Simulation summary

MgCdSi2Sb4 (space group I-4) / DFT (PBEsol) / hole effective mass (harmonic mean over directions): 0.116 m0 / G_VRH: 21.51 GPa / polycrystalline Young's modulus (Hill): 56.29 GPa / elastic stiffness c11: 71.52 GPa / elastic stiffness c12: 38.36 GPa / elastic stiffness c13: 39.97 GPa
ZnSe (space group P42/mnm) / rev-vdW-DF2 / volume per atom: 24.7 A^3/atom [observed: ZnSe (F-43m): volume 22.76 Å³/atom (diffraction)]
rhombohedral Li1 O6 Sc2 Ta1 (space group #146) / optPBE-vdW / elastic stiffness c33: 163.8 GPa / elastic stiffness c44: 54.31 GPa / ν (Hill average): 0.265 / polycrystalline longitudinal sound velocity: 6.073 km s⁻¹ / transverse acoustic velocity v_T in polycrystalline form: 3.436 km s⁻¹ / Θ_D (elastic): 499.2 K
cubic Ir4 N1 (space group #221), on the lattice of Co4N / DFT (PBEsol) (remark: without LO-TO splitting) / highest optical phonon frequency at Γ: 707 1/cm
VCr2 (space group I4/mmm) / DFT (PBEsol) / formation enthalpy: -0.09 eV/atom
tetragonal Fe1 Mg1 N1 Ni2 (space group #123) / hybrid DFT (HSE06) / lowest Γ-point phonon frequency excluding acoustic modes (imaginary reported as negative): 134.3 1/cm
rhombohedral As1 B3 Bi4 In2 (space group #160) / DFT (PBEsol) / formation enthalpy: 0.50 eV/atom
tetragonal Si1 Ti1 V1 (space group #129) / DFT (r2SCAN) / calculated density: 4.927 g/cm³ / average nearest-neighbour interatomic distance: 2.470 Å / lattice constant a: 3.497 Å / c lattice constant: 6.995 Å / mean V-site bond distance (CN = 5): 2.533 Å
Ag3AuInSn (space group P3m1) / DFT (r2SCAN) / calculated density: 10.66 g/cm³ / average nearest-neighbour interatomic distance: 2.883 Å / lattice constant a: 4.790 Å / c lattice constant: 5.908 Å / average distance from the Ag site to the atoms in its nearest-neighbour shell: 3.084 Å
trigonal O1 Ti6 (space group #162) / DFT (r2SCAN) / electrical resistivity at 300 K: 65.6 uOhm cm
wurtzstannite copper zinc silicon selenide / optB88-vdW (remark: doubtful: it includes the strain energy of another functional's geometry) / formation enthalpy: -0.39 eV/atom
cubic Mo7 Ti1 (space group #229) / r²SCAN+SOC / DOS within ~0.2 eV of E_F: 0.468 states/eV per atom
hexagonal As1 In1 Ru1 (space group #189), on the lattice of MgRuAs / TM / DOS within ~0.2 eV of E_F: 0.604 states/eV per atom
rhombohedral As1 Be1 Cs2 P1 Rb2 (space group #160) / r²SCAN+D3(BJ)-ATM / lowest Γ-point phonon frequency excluding acoustic modes (imaginary reported as negative): 33.42 1/cm / mean electronic dielectric constant ε_∞: 4.378 / directionally averaged long-wavelength refractive index: 2.092
monoclinic In1 Pd1 Pt1 (space group #12) / DFT (r2SCAN) / lattice constant a: 8.757 Å / unit-cell parameter b: 4.129 Å / c lattice constant: 5.670 Å / calculated density: 13.88 g/cm³ / average nearest-neighbour interatomic distance: 2.771 Å / lattice parameter β (conventional cell): 103.7 °
Zr3Mo (space group Cmmm) / DFT (r2SCAN) / DOS within ~0.2 eV of E_F: 1.175 states/eV per atom
tetragonal Au2 Br1 Cs3 (space group #123) / r²SCAN+D3(BJ) / mean electronic dielectric constant ε_∞: 4.261 / directionally averaged long-wavelength refractive index: 2.064 / birefringence (n_e − n_o): -0.072
trigonal Cd2 Hg3 S8 Zn3 (space group #156) / PET-MAD-S 1.6 (machine-learned potential) / G_VRH: 18.59 GPa / polycrystalline Young's modulus (Hill): 50.69 GPa / elastic stiffness c11: 82.76 GPa / elastic stiffness c12: 48.67 GPa / elastic stiffness c13: 45.94 GPa / elastic stiffness c33: 115.3 GPa
Sr2MgTeO6 (space group C2/m) / MACE-MPA-0+D3(BJ) (machine-learned potential) / formation enthalpy: -2.60 eV/atom
orthorhombic Rh1 W3 (space group #71) / hybrid DFT (HSE06) / DOS within ~0.2 eV of E_F: 0.711 states/eV per atom / mean Fermi velocity ⟨v_F⟩: 4.172 10⁵ m/s
scheelite-type scandium vanadate (space group #88) / r²SCAN+D3(BJ) / static dielectric constant ε_0: 21.2
TiCoAgCu (space group P4mm), at 8 GPa / hybrid DFT (HSE06) / calculated energy gap: 0.00 eV
rhombohedral C1 In1 Ta2 (space group #160) / AM05 (remark: doubtful: it includes the strain energy of another functional's geometry) / formation enthalpy: -0.45 eV/atom
tetragonal Ge1 La1 P1 Ru2 (space group #107) / DFT (r2SCAN) / volume per atom: 17.9 A^3/atom
Pd5In (space group P-62m), on the lattice of Ag5In / DFT (r2SCAN) / average nearest-neighbour interatomic distance: 2.923 Å / mean Pd-site bond distance (CN = 12): 2.937 Å
monoclinic Ge1 Si1 Sn2 (space group #8) / rSCAN / DOS within ~0.2 eV of E_F: 0.367 states/eV per atom
trigonal As2 Ga1 In3 P2 (space group #156) / DFT (r2SCAN) / lattice constant a: 4.160 Å / c lattice constant: 13.71 Å / calculated density: 5.059 g/cm³ / average nearest-neighbour interatomic distance: 2.526 Å
Rh3PtAl4 (space group Pmmm) / N12 / formation enthalpy: -1.03 eV/atom
MgVCl6 (space group R-3), on the lattice of MgCrCl6 / MACE-MPA-0 (machine-learned potential) / lowest Γ-point phonon frequency excluding acoustic modes (imaginary reported as negative): 90.77 1/cm
triclinic As1 Br1 Cl2 (space group #1), at 8 GPa / HSE06+D3 (remark: without LO-TO splitting) / highest optical phonon frequency at Γ: 370 1/cm
tetragonal Al1 Bi4 In3 (space group #115) / DFT (PBEsol) / compression modulus: 37 GPa
rhombohedral Ga2 S1 Te1 (space group #160) / DFT (PBEsol) / formation enthalpy: -0.27 eV/atom